DFT results

Within r²SCAN+rVV10, scandium tungsten nitride (ScWN3) (Ama2, no. 40) (remark: doubtful: it includes the strain energy of another functional's geometry) is found to have a formation energy per atom of -1.13 eV atom⁻¹. AlCaGeH (P3m1, no. 156) was studied in RPA@r²SCAN, where its formation energy per atom equals -0.51 eV atom⁻¹. Within r2SCAN meta-GGA, silver bismuth antimonide (Ag6BiSb) (Pmm2, no. 25) is found to have a formation energy per atom of 0.07 eV atom⁻¹. yttrium nickel telluride (Y2Ni2Te) (P-6m2, no. 187) was studied in PET-OMat-S (machine-learned potential), where its formation energy per atom equals -0.82 eV atom⁻¹. Mg3NSb (Pm-3m, no. 221) was studied in DFT (PBEsol), where its formation energy per atom equals -0.67 eV atom⁻¹. Within r2SCAN meta-GGA, Sr3Al2Se6 (I4/mmm) is found to have a formation energy per atom of -1.61 eV atom⁻¹. lanthanum yttrium copper silicide (LaYCu2Si2) (P-3m1, no. 164) was studied in r2SCAN meta-GGA, where its formation energy per atom equals -0.72 eV atom⁻¹. Within r²SCAN+D3(BJ), indium aluminum antimonide (InAl2Sb3) (Pmn2_1, no. 31) (remark: doubtful: it includes the strain energy of another functional's geometry) is found to have a formation energy per atom of -0.21 eV atom⁻¹. Within DFT-LDA, SSb2Sc3 (P-3m1, no. 164) is found to have a formation energy per atom of -1.37 eV atom⁻¹. Within SevenNet-l3i5 (machine-learned potential), BaBr2O4 (Ccce, no. 68) is found to have a formation energy per atom of -0.81 eV atom⁻¹. Within TM, Zr2Al intermetallic (I4/mcm, no. 140) is found to have a formation energy per atom of -0.34 eV atom⁻¹. Within r²SCAN+D3(BJ), Mg2SSe4Zn3 (R3m, no. 160) is found to have a formation energy per atom of -1.09 eV atom⁻¹. ZrAuZn4 intermetallic (P6/mmm, no. 191) was studied in DFT-LDA (remark: doubtful: it includes the strain energy of another functional's geometry), where its formation energy per atom equals -0.30 eV atom⁻¹. magnesium tin oxide (Mg3SnO) (Pm-3m, no. 221) was studied in MACE-MPA-0 (machine-learned potential), where its formation energy per atom equals -1.13 eV atom⁻¹. Within vdW-DF3-opt1, gallium aluminum phosphide (Ga5AlP6) (C222, no. 21) (remark: doubtful: it includes the strain energy of another functional's geometry) is found to have a formation energy per atom of -0.44 eV atom⁻¹. Within PET-MAD-S 1.6 (machine-learned potential), lead tin sulfide (Pb2SnS3) (Pmmn, no. 59) is found to have a formation energy per atom of -0.62 eV atom⁻¹. calcium magnesium telluride (Ca2MgTe3) (P-3m1, no. 164) was studied in DFT (PBEsol), where its formation energy per atom equals -1.37 eV atom⁻¹. Within WC, titanium tantalum aluminum carbide (Ti2TaAlC2) (P3m1, no. 156) (remark: doubtful: it includes the strain energy of another functional's geometry) is found to have a formation energy per atom of -0.80 eV atom⁻¹. Ga4TeSeS2 (R3m) was studied in rVV10, where its formation energy per atom equals -0.55 eV atom⁻¹. AlAsGa2Sb2 (Imm2, no. 44) was studied in r2SCAN meta-GGA, where its formation energy per atom equals -0.32 eV atom⁻¹. Within PET-OMat-S (machine-learned potential), AgAlSn (F-43m) is found to have a formation energy per atom of 0.06 eV atom⁻¹. tantalum palladium germanide (TaPdGe) (P6_3mc, no. 186) was studied in optB86b-vdW, where its formation energy per atom equals -0.27 eV atom⁻¹. Within HSE06 hybrid DFT, gallium silicide (Ga5Si) (P-62m, no. 189) is found to have a formation energy per atom of 0.21 eV atom⁻¹. Within PET-MAD-S 1.6 (machine-learned potential), HNa2PS4 (P1, no. 1) is found to have a formation energy per atom of -0.79 eV atom⁻¹. NbCu2 intermetallic (I4/mmm, no. 139) was studied in DFT (PBEsol), where its formation energy per atom equals 0.06 eV atom⁻¹. beryllium cadmium zinc telluride (BeCdZn2Te4) (R3m, no. 160) was studied in r2SCAN meta-GGA, where its formation energy per atom equals -0.49 eV atom⁻¹. NiCu2Ag2 intermetallic (Cm, no. 8) was studied in HSE06 hybrid DFT, where its formation energy per atom equals 0.18 eV atom⁻¹. SrAu2Zn2 intermetallic (I4/mmm, no. 139) was studied in TPSS, where its formation energy per atom equals -0.44 eV atom⁻¹. Within DFT (PBEsol), barium disilicide (BaSi2) (P6_3/mmc, no. 194) is found to have a formation energy per atom of -0.44 eV atom⁻¹. Measurements on BaSi2 (Pnma) find a formation enthalpy of -140 kJ/mol (powder, Knudsen effusion vapour pressures). Within AM05, CdTe5 (P2/m) is found to have a formation energy per atom of -0.07 eV atom⁻¹. Within r2SCAN meta-GGA, BrCl3K2O2Os (Fmm2, no. 42) is found to have a formation energy per atom of -1.44 eV atom⁻¹. niobium silver carbide (Nb2AgC) (P6_3/mmc, no. 194) was studied in PET-OMat-S (machine-learned potential), where its formation energy per atom equals -0.25 eV atom⁻¹.